First-principles data

| crystal | space group | case | functional | volume per atom [A^3/atom] | experimental value |
|---|---|---|---|---|---|
| C7 Si4 Ti3 | R3m | - | PBEsol | 11.4 | - |
| HfTi2NbN4 | P3m1 | - | PBEsol | 10.1 | - |
| tungsten mononitride | Cm | - | AM05 | 10.7 | WN (P-6m2): volume = 10.23 Å³/atom (diffraction) |
| Ge3 Pt1 S4 Se2 Te2 | P1 | - | r²SCAN+D3(BJ) | 22.4 | - |
| ScAl4Sb5 | I-4 | - | r²SCAN+SOC | 30.8 | - |
| C3 Mo1 N1 Ti3 | R3m | - | GFN1-xTB (tight binding) | 9.9 | - |
| C1 F2 Sc2 | R-3m | biaxial ε∥ = +2.25%, (0001) plane | vdW-DF2 | 14.3 | - |
| CaAg5In | I-4m2 | - | HSE06 | 20.7 | - |
| Sn2Bi2Te5 | P-3m1 | - | rVV10 | 35.1 | - |
| Ni2 Si3 | P63/mmc | - | PBEsol | 12.8 | - |
| MgTaPd6 | P4/mmm | - | optB86b-vdW | 15.2 | - |
| N5 Nb3 Ta2 | P-6m2 | - | PBEsol | 10.6 | - |